DFT results

According to PBEsol, Fe₃NiC (Pm-3m, No. 221) has a volume of 10.1 Å^3/atom.

At the LDA level, Zn₅S₃Se₂ (R3m, No. 160) shows a lattice parameter a of 3.825 Å, a lattice parameter c of 47.01 Å, a ρ_calc of 4.860 g cm⁻³, an average nearest-neighbour interatomic distance of 2.327 Å, a minimum first-shell coordination distance d_min of Se of 2.378 Å and a longest center-to-vertex distance in the Se coordination polyhedron of 2.415 Å.

According to PET-OMat-S+D3(BJ) (machine-learned potential), W₄S₃Se₅ (Cm, No. 8) (+3% uniaxial deformation along [010]) has an energy relative to the unstrained structure of 9.642 meV per atom and a uniaxial stress (tension positive) of 5.256 GPa.

According to PBE, Hf₃VCN₃ (I4mm, No. 107) ((001)-plane biaxial strain: -0.5%) (remark: doubtful) has a lattice parameter a of 4.465 Å, a lattice parameter c of 9.018 Å, a ρ_calc of 11.83 g cm⁻³, an average nearest-neighbour interatomic distance of 2.189 Å, a minimum first-shell coordination distance d_min of V of 2.076 Å and a longest center-to-vertex distance in the V coordination polyhedron of 2.456 Å.

At the HSE06 level, a sheet of VS2 (-2.4% biaxial strain in its plane) (remark: doubtful: this k-mesh is coarse for a metal) shows a work function Φ of 5.30 eV.

At the rev-vdW-DF2 level, CuSnO2 (P4mm) (-0.5% biaxial strain in the (001) plane) (remark: doubtful) shows a near-Fermi-level density of states (DOS, window half-width ≈ 0.2 eV) of 0.325 states/eV per atom and a mean magnitude of the group velocity on the Fermi surface of 4.005 10⁵ m/s.

According to LDA, GaS (P6₃mc, No. 186) (strained +2.25% in shear between [1-100] and [11-20]) has a calculated electronic band gap of 1.30 eV. Experimentally, unstrained GaS (beta polytype, hexagonal, P63/mmc) has a band gap of 2.53 eV (300 K, photomodulated reflectance).

According to PBEsol, NaHF₂ (R-3m, No. 166) (-2.4% uniaxial deformation along [0001]) (remark: without LO-TO splitting) has a maximum zone-center phonon frequency (no LO-TO splitting) of 1877 1/cm. In the lab, unstrained NaHF2 (R-3m) shows a highest zone-centre phonon of 1500 cm⁻¹ (A2u, HF2 asymmetric stretch, broad band, vibrational and neutron spectroscopy).

At the PBE level, Pb₃SnTi₂O₉ (P4mm, No. 99) shows a calculated minimum vertical band gap of 2.386 eV.

At the GW (G₀W₀@PBE) level, GaBN2 (R3m) shows a calculated minimum vertical band gap of 4.780 eV.

According to rSCAN, TaSbO₅ (I4mm, No. 107) has a calculated electronic band gap of 2.44 eV.

At the PBE level, Pb₂ZrHfO₆ (P4mm, No. 99) shows a direction-averaged hole mass m_h (harmonic mean) of 0.610 mₑ.

At the PBE level, FeNi₂ (Cmmm, No. 65) shows a longest center-to-vertex distance in the Fe coordination polyhedron of 2.530 Å.

At the r²SCAN+rVV10 level, Sr₂ZrNbO₆ (P4/mmm, No. 123) shows a formation energy from the elements of -3.36 eV/atom.

At the PBEsol level, Mg₂TiGeO₆ (R3, No. 146) (+0.8% uniaxial deformation along [0001]) shows a direction-averaged hole mass m_h (harmonic mean) of 1.489 mₑ, an energy relative to the unstrained structure of 0.409 meV per atom and a uniaxial stress (tension positive) of 1.930 GPa.

According to PBE+D3(BJ), Zn4Te3S (P-43m) (-2.4% biaxial strain in the (001) plane) has a volume of 25.6 Å^3/atom.

At the PBEsol level, PdNi₂ (P-3m1, No. 164) (+2% uniaxial deformation along [0001]) shows a mean ε_trans of -0.484 %.

According to MACE-MPA-0 (machine-learned potential), Mn₂CuAl (Pmmm, No. 47) has a formation energy from the elements of -0.07 eV/atom.

At the PET-MAD-S 1.6 (machine-learned potential) level, Au2CuIn (P4/mmm) shows an elastic constant C11 of 132.1 GPa, an elastic constant C12 of 78.50 GPa, an elastic constant C13 of 99.60 GPa, an elastic constant C33 of 127.0 GPa and an elastic constant C44 of 29.11 GPa.

At the HSE06 level, TaNb2VO10 (Pm) (+2.4% uniaxial strain along [010]) shows a calculated electronic band gap of 2.73 eV.

At the WC level, InGaSb2 (P3m1) (-1% biaxial strain in the (0001) plane) shows a wavenumber of the lowest-lying optical phonon at the Brillouin zone centre (negative if imaginary) of 29.74 1/cm.

According to LDA, In₃Pb₂ (C2/m, No. 12) has a near-Fermi-level density of states (DOS, window half-width ≈ 0.2 eV) of 0.490 states/eV per atom.

According to PBEsol, AgNiCu₂ (R-3m, No. 166) has a resistivity–mean free path product in the basal plane of 7.306 10⁻¹⁶ Ω m² and a bulk resistivity × MFP, c direction of 10.75 10⁻¹⁶ Ω m².

At the LDA level, RhCo₃Ni₄Al₈ (P4/mmm, No. 123) shows a volume of 11.4 Å^3/atom.

At the rVV10 level, WMo3Te8 (Imm2) (+0.75% uniaxial strain along [001]) shows a longest center-to-vertex distance in the W coordination polyhedron of 2.770 Å and a mean ε_trans of -0.198 %.

At the MACE-MPA-0 (machine-learned potential) level, CaPbHf₂O₆ (Amm2, No. 38) shows a volume of 13.9 Å^3/atom.

According to PBE, AgCuGeSe₃ (Cm, No. 8) has a volume of 24.4 Å^3/atom.

According to PBEsol, NiAl₂ (P-3m1, No. 164) has a formation energy from the elements of -0.31 eV/atom.

According to PBE, LiGaSSe (I2₁2₁2₁, No. 24) has a ρ_calc of 3.477 g cm⁻³, an average nearest-neighbour interatomic distance of 2.394 Å, a lattice parameter a of 5.714 Å, a lattice constant b of 5.847 Å, a lattice parameter c of 10.73 Å and an average distance from the Li site to its 4 nearest neighbors of 2.510 Å.

According to HSE06@PBE, MgGeO2 (P4mm) (at 1 GPa) has a calculated minimum vertical band gap of 2.532 eV.

According to RPBE, Fe₅Si₃ (P6₃/mcm, No. 193) has a near-Fermi-level density of states (DOS, window half-width ≈ 0.4 eV) of 0.817 states/eV per atom, a spin polarisation of the electronic states near the Fermi level of -53.20 % and a maximum spin magnetic moment on a single atom of 1.909 μB. In the lab, it shows an ordered moment of 1.05 μB (Mn5Si3 type, for Fe, one of two inequivalent Fe sites).

According to PET-MAD-S 1.6 (machine-learned potential), GaAlPSb (Pmm2, No. 25) has a volume of 24.5 Å^3/atom.